[PBEsol] ordered Cd0.5Zn0.5Se [P3m1, No. 156]: theoretical band gap = 0.64 eV; vs expt.: Cd0.5Zn0.5Se (alloy, F-43m): band gap = 2.1 eV (experimental value quoted from Adachi's 2009 compilation)
[PBEsol+SOC] Ta6AlSnC4 [P-6m2, No. 187] (remark: doubtful: it includes the strain energy of another functional's geometry): formation energy = -0.57 eV per atom
[PBEsol] ordered GaP0.5As0.5 [P3m1, No. 156]: theoretical smallest direct gap = 0.950 eV; vs expt.: GaP0.5As0.5 (alloy, F-43m): smallest direct gap = 2.04 eV (polycrystal, 1e+17 carriers per cm³, 300 K, electroreflectance)
[LDA] BiSbS3, two-dimensional (2D) nanosheet: theoretical band gap = 1.15 eV
[rigid-ion Morse (force field)] ordered ZrGe0.5Si0.5O4 [I-4, No. 82], under uniaxial strain of -3.6% in the [001] direction: volume = 10.0 Å³ per atom
[PET-OMAD-S (machine-learned potential)] Ti4V3N7 [C2/m, No. 12], under uniaxial strain of +1% in the [100] direction: volume = 9.0 Å³ per atom
[LDA] LiScSe2 [Imma, No. 74]: formation energy = -1.70 eV per atom
[PET-OMAD-S (machine-learned potential)] Bi2Se [I4_1/amd, No. 141]: volume = 31.2 Å³ per atom
[PBE] La3ScO4Cl4 [I4mm, No. 107]: formation energy = -3.09 eV per atom
[PBEsol] Ag5NS4Cl2 [Amm2, No. 38]: hole mass (harmonic mean over directions) = 0.784 m_e, shear modulus (Hill average) = 13.94 GPa, Young's modulus (Hill average) = 38.96 GPa, Poisson's ratio (Hill average) = 0.398, longitudinal speed of sound in a polycrystal = 3.867 km/s
[PBEsol] rock-salt HfN [Fm-3m] (remark: without LO-TO splitting): highest zone-center phonon = 512 cm⁻¹
[PET-OMat-S (machine-learned potential)] Ni4Cu3In7 [P3m1, No. 156]: elastic constant C11 = 39.93 GPa, elastic constant C12 = 50.43 GPa, elastic constant C13 = 47.98 GPa, elastic constant C33 = 82.79 GPa, elastic constant C44 = 7.63 GPa
[PBE] YLuGa2O6 [I-42m, No. 121], at 2.5 GPa: theoretical smallest direct gap = 3.716 eV
[LDA] Ni4CuSn5 [P4/m]: theoretical band gap = 0.00 eV
[PBEsol] KAlZr2O6 [Amm2, No. 38], space group Cm before optimization: formation energy = -2.88 eV per atom
[PBEsol] L10 MnNi [P4/mmm, No. 123], at 3 GPa (remark: doubtful: the run may have ended in a false, metastable or unconverged electronic or spin state): density of states within about 0.4 eV of the Fermi level = 0.932 states/eV per atom, largest spin moment on one atom = 2.831 μB
[LDA] Cd4MnS5 [R3m], -1% biaxial strain in the (0001) plane: largest spin moment on one atom = 3.974 μB, energy relative to the unstrained cell = 1.643 meV/atom, mean in-plane stress, positive in tension = -1.071 GPa
[PBE] NiAuCu2Sn4 [P3m1, No. 156]: bulk modulus = 89 GPa
[PBE] YCo4Sb2 [P4_2/mnm, No. 136]: formation energy = -0.23 eV per atom
[revPBE] CoFe [R-3m, No. 166]: density of states within about 0.2 eV of the Fermi level = 1.094 states/eV per atom, mean Fermi velocity = 2.919 10⁵ m/s, spin polarisation near the Fermi level = -52.58 %, largest spin moment on one atom = 2.493 μB; vs expt.: Fe0.5Co0.5 (alloy): ordered moment = 2.9 μB (for Fe, neutron diffraction)
[PBEsol] beta-PdZn [P4/mmm, No. 123], under uniaxial strain of -2% in the [100] direction: lattice constant c = 3.394 Å, density = 10.45 g/cm³, mean distance to the nearest neighbour = 2.627 Å, shortest distance from Pd to its first shell of neighbours = 2.627 Å, longest distance from Pd to its first shell of neighbours = 2.864 Å, mean transverse strain = 0.719 %; vs expt.: unstrained PdZn (P4/mmm): a = 2.899, c = 3.346 Å (diffraction)
[PBE] CuCdZnO3 [Imm2, No. 44]: theoretical band gap = 0.00 eV
[revPBE] α-quartz SiO2: theoretical smallest direct gap = 6.302 eV; vs expt.: SiO2 (P42/mnm): optical gap = 8.75 eV (single crystal, 290 K, optical absorption threshold)
[PBEsol] In3AlNAs3 [P3m1, No. 156]: formation energy = -0.14 eV per atom
[PBE+D3(BJ)] ordered AlSb0.5As0.5 [P3m1, No. 156]: lowest optical phonon at the zone centre (negative if imaginary) = 51.82 cm⁻¹
[LDA] A-La2O3, under uniaxial strain of -1.5% in the [1-100] direction: energy relative to the unstrained cell = 1.237 meV/atom, uniaxial stress, positive in tension = -1.676 GPa
[PBEsol] Pt2CoNi [I-4m2, No. 119], lattice parameters set to Fe2CoNi values (remark: doubtful): density of states within about 0.2 eV of the Fermi level = 1.404 states/eV per atom, largest spin moment on one atom = 1.193 μB
[PBEsol] PdNi6 [Immm, No. 71], ε_biax = +1.6% in the (010) plane: longest distance from Ni to its first shell of neighbours = 2.875 Å, strain normal to the (010) plane = -2.172 %
[PET-MAD-S 1.6 (machine-learned potential)] HfSi [P6_3/mmc, No. 194], hexagonal wurtzite as starting point: energy relative to the Cmmm structure = 286.8 meV/atom
[PBEsol] In2AlSbAs2 [Imm2, No. 44]: density = 5.153 g/cm³, mean distance to the nearest neighbour = 2.553 Å, lattice constant a = 4.331 Å, lattice constant b = 12.87 Å, lattice constant c = 6.106 Å, mean distance from the Al site to its 4 nearest neighbours = 2.559 Å
[PBEsol] PbSnGeTe4, two-dimensional (2D) nanosheet, both in-plane lattice constants changed by +1.6%: theoretical band gap = 0.00 eV
[revPBE] ordered Cs0.5Rb0.5Ga3 [Cm, No. 8] (remark: doubtful: the k-points may have missed a band edge, or a crossing of bands): hole mass (harmonic mean over directions) = 0.168 m_e